Within r²SCAN, Cu2ThBa2S5 (C2/m) is found to have a V/N of 24.0 A^3/atom. In the lab, Cu2ThBa2S5 (C2/m) shows a volume of 23.49 Å³/atom (100 K, diffraction). Within MACE-MPA-0 (machine-learned potential), BiSnAu (R3) is found to have a V/N of 27.7 A^3/atom. Within PET-OMAD-S (machine-learned potential), RuLa5Te4 (I4/m) is found to have a V/N of 31.5 A^3/atom. MoVTa4 (I4/mmm) was studied in N12, where its V/N equals 16.5 A^3/atom. SrAuBi (F-43m) was studied in SevenNet-l3i5 (machine-learned potential), where its V/N equals 30.9 A^3/atom. In experiments on SrAuBi (P63/mmc), the volume is 28.80 Å³/atom (diffraction). Within LDA, Pb6SnGeSe8 (Cm) is found to have a V/N of 27.6 A^3/atom. VTlK2Se4 (I-42m) was studied in PBEsol, where its V/N equals 29.3 A^3/atom. MoNbSiGe3 (Amm2) was studied in r2SCAN-L, where its V/N equals 15.4 A^3/atom.